Compound; Space group; Case; Theory; Remark; Result; experimental value
C2GeSi5; P3m1; -; DFT (PBEsol); -; formation enthalpy 0.28 eV atom⁻¹; -
cubic GaNY3; #221; -; vdW-DF-cx; -; volume per atom 20.9 Å³/atom; -
monoclinic Se6Sn2Zr; #12; -; r2SCAN+D3(BJ)-ATM+SOC; -; volume per atom 26.5 Å³/atom; -
MgMnNi4Au2N2; I4/mmm; -3% biaxial strain in the (100) plane, other dimensions held; r2SCAN meta-GGA; not the ground state; minimum optical phonon frequency ω_min at the Γ point (imaginary modes negative) 74.64 cm⁻¹; -
monoclinic AlB2N3; #8; under 12 GPa; rev-vdW-DF2; -; volume per atom 8.2 Å³/atom; -
trigonal Cs6OS2; #164; -; optPBE-vdW; -; effective mass of electrons 0.35 m_e; -
triclinic BrCl2Y; #1; -; HSE06+D3; without LO-TO splitting; highest optical phonon frequency at Γ 271 cm⁻¹; -
hexagonal AgCl; #186; -; DFT (PBEsol); without LO-TO splitting; highest optical phonon frequency at Γ 210 cm⁻¹; AgCl (Fm-3m): highest zone-centre phonon 119 cm⁻¹ (25 K, far-infrared reflection)